{"compound": "CoPtPd2Si5", "space_group": "P3m1, trigonal", "system": "uniaxial strain ε = -3% along [0001]", "method": "DFT (PBEsol)", "average volume per atom [Å^3/atom]": 15.0}
{"compound": "Cr4CoNiB4", "space_group": "Pmmm, orthorhombic", "system": "-2% biaxial strain parallel to (100)", "method": "DFT (PBEsol)", "average volume per atom [Å^3/atom]": 8.4}
{"compound": "LuF3", "space_group": "P63/m", "method": "HSEsol", "average volume per atom [Å^3/atom]": 12.4}
{"compound": "CaCu2Ga", "space_group": "R-3m, rhombohedral", "method": "PET-OMAD-S (machine-learned potential)", "average volume per atom [Å^3/atom]": 18.4}
{"compound": "Fe3InSn2", "space_group": "P6/mmm", "method": "DFT (PBEsol)", "average volume per atom [Å^3/atom]": 17.2}
{"compound": "hcp aluminum", "space_group": "P6_3/mmc, hexagonal", "method": "DFT (r2SCAN)", "remark": "doubtful: the k-mesh, or the interpolation on it, may be too coarse", "average volume per atom [Å^3/atom]": 16.0, "observed": "Al (Fm-3m): volume = 16.41 Å³/atom (diffraction)"}
{"compound": "C4Br4S3", "space_group": "P-1", "method": "rVV10", "average volume per atom [Å^3/atom]": 22.3}
{"compound": "Sr2CuSO6", "space_group": "I4/m", "method": "DFT (PBEsol)", "average volume per atom [Å^3/atom]": 11.0}
{"compound": "Al6N5As", "space_group": "R3", "system": "+0.5% biaxial strain in the (0001) plane", "method": "hybrid DFT (HSE06)", "average volume per atom [Å^3/atom]": 12.0}
{"compound": "Sc3SiS2", "space_group": "Immm, orthorhombic", "system": "+1% biaxial strain parallel to (001)", "method": "DFT (r2SCAN)", "average volume per atom [Å^3/atom]": 19.0}
{"compound": "Cu4In3Bi", "space_group": "Pmm2, orthorhombic", "method": "DFT (PBEsol)", "average volume per atom [Å^3/atom]": 18.8}
{"compound": "TiTa4Re5", "space_group": "P4/mmm, tetragonal", "method": "r2SCAN-L", "average volume per atom [Å^3/atom]": 16.1}
{"compound": "BaAs3", "space_group": "P2_1/c, monoclinic", "method": "DFT (r2SCAN)", "average volume per atom [Å^3/atom]": 29.2}
{"compound": "KMgBiBr6", "space_group": "P312, trigonal", "system": "P = 3 GPa", "method": "rSCAN", "average volume per atom [Å^3/atom]": 30.6}
{"compound": "Ta4Ru2NiPdSn4", "space_group": "I-4, tetragonal", "method": "HSEsol", "average volume per atom [Å^3/atom]": 18.6}
{"compound": "wurtzite zinc sulphide", "space_group": "P6_3mc, hexagonal", "method": "HISS", "average volume per atom [Å^3/atom]": 19.6, "observed": "volume = 19.81 Å³/atom (diffraction)"}
{"compound": "V4GaC2As", "space_group": "P-6m2, hexagonal", "method": "PET-OMat-S (machine-learned potential)", "average volume per atom [Å^3/atom]": 12.0}
{"compound": "AlB4P3As2", "space_group": "R3m, rhombohedral", "method": "SCAN", "average volume per atom [Å^3/atom]": 14.0}
{"compound": "In3GaNAs3", "space_group": "R3m, rhombohedral", "method": "DFT (PBEsol)", "average volume per atom [Å^3/atom]": 23.9}
{"compound": "C6FI2N3O6", "space_group": "C2, monoclinic", "system": "uniaxial strain ε = -1% along [001]", "method": "HSE06+D3", "average volume per atom [Å^3/atom]": 17.0}
{"compound": "TaCd", "space_group": "Cmme, orthorhombic", "method": "DFT-LDA", "average volume per atom [Å^3/atom]": 18.0}
{"compound": "ZnGaAlS4", "space_group": "I-4, tetragonal", "system": "P = 2 GPa", "method": "DFT-LDA", "average volume per atom [Å^3/atom]": 19.1}
{"compound": "Tl2TeCl4Br2", "space_group": "I4/mmm, tetragonal", "method": "DFT (r2SCAN)", "average volume per atom [Å^3/atom]": 30.5}
{"compound": "Ta2RuAl3", "space_group": "P63/mmc", "method": "DFT (PBEsol)", "average volume per atom [Å^3/atom]": 15.1}